{"formula": "FeNi6", "sg": "R-3", "case": "(10-11)-oriented surface, 8.2 Å thick film", "xc": "HISS", "calculated band gap [eV]": 0.00}
{"formula": "LaFeCoB2", "sg": "I-4m2", "case": "(100)-oriented surface, 7.3 Å thick film", "xc": "HSE06 hybrid DFT", "calculated band gap [eV]": 0.00}
{"formula": "Po3Se", "sg": "Im-3m", "xc": "WC", "calculated band gap [eV]": 0.00}
{"formula": "cobalt(II) tellurite", "sg": "Pnma", "case": "(001)-oriented surface, 7.9 Å thick film", "xc": "PBEsol+DMFT", "remark": "not the ground state", "calculated band gap [eV]": 3.50}
{"formula": "Ta6Ru5Rh", "sg": "C2/m", "case": "(100)-oriented surface, 18.7 Å thick film", "xc": "r2SCAN meta-GGA", "calculated band gap [eV]": 0.00}
{"formula": "VWPd4", "sg": "P4/mmm", "case": "(110)-oriented surface, 7.7 Å thick film", "xc": "DFT-LDA", "calculated band gap [eV]": 0.00}
{"formula": "VSnSSe3", "sg": "Pm", "case": "freestanding sheet, 1 layer thick", "xc": "DFT-LDA", "calculated band gap [eV]": 0.00}
{"formula": "NiAu5In4", "sg": "C2/m", "case": "(110)-oriented surface, 11.8 Å thick film", "xc": "GGA-PBEsol", "calculated band gap [eV]": 0.00}
{"formula": "Mn2Zr2CGe2", "sg": "I4/mmm", "case": "(100)-oriented surface, 3.8 Å thick film", "xc": "HSE03", "calculated band gap [eV]": 0.00}
{"formula": "NiTaO4", "sg": "I41md", "case": "(110)-oriented surface, 11.6 Å thick film", "xc": "HISS", "calculated band gap [eV]": 2.56}
{"formula": "rhombohedral lanthanum oxide fluoride", "xc": "GGA-PBEsol", "calculated band gap [eV]": 4.24}
{"formula": "Sc6ZnSe5", "sg": "C2/m", "case": "(010) surface, 17.2 Å film", "xc": "HISS", "calculated band gap [eV]": 0.00}
{"formula": "Cs4RhO4", "sg": "I4/m", "xc": "GGA-PBEsol", "remark": "not the ground state", "calculated band gap [eV]": 0.25}
{"formula": "Sr2Ni2As2N", "sg": "C2/m", "xc": "HSEsol", "calculated band gap [eV]": 0.00}
{"formula": "Nb6Cr2Sn", "sg": "Imm2", "xc": "GGA-PBEsol", "calculated band gap [eV]": 0.00}
{"formula": "ScNiP", "sg": "Pnma", "case": "(001) surface, 10.5 Å film", "xc": "HSE06 hybrid DFT", "calculated band gap [eV]": 0.00}
{"formula": "V4ZnGeC2", "sg": "P-6m2", "case": "(11-20) surface, 4.4 Å film", "xc": "HSE06 hybrid DFT", "calculated band gap [eV]": 0.00}
{"formula": "MgCrO3", "sg": "R-3", "xc": "HSE06 hybrid DFT", "remark": "doubtful", "calculated band gap [eV]": 0.23}
{"formula": "BaCd", "case": "(110) film, about 9 Å thick, with Ca for the outermost Ba", "xc": "HSE06 hybrid DFT", "calculated band gap [eV]": 0.00}
{"formula": "AgIn4", "sg": "I4/m", "case": "(001)-oriented surface, 7.3 Å thick film", "xc": "HSE06 hybrid DFT", "calculated band gap [eV]": 0.00}
{"formula": "In2BiS4", "sg": "Imma", "xc": "DFT-LDA", "calculated band gap [eV]": 0.00}
{"formula": "W3Se2", "sg": "I4/mmm", "xc": "HSE06 hybrid DFT", "calculated band gap [eV]": 0.00}
{"formula": "tetragonal germanium monophosphide", "case": "(110)-oriented surface, 5.0 Å thick film", "xc": "DFT-LDA", "calculated band gap [eV]": 0.00, "expt.": "bulk GeP (C2/m): band gap = 0.9 eV"}
{"formula": "ytterbium dibromide", "sg": "Pnnm", "case": "(010)-oriented surface, 6.8 Å thick film", "xc": "HSE06 hybrid DFT", "remark": "4f levels left out", "calculated band gap [eV]": 5.67}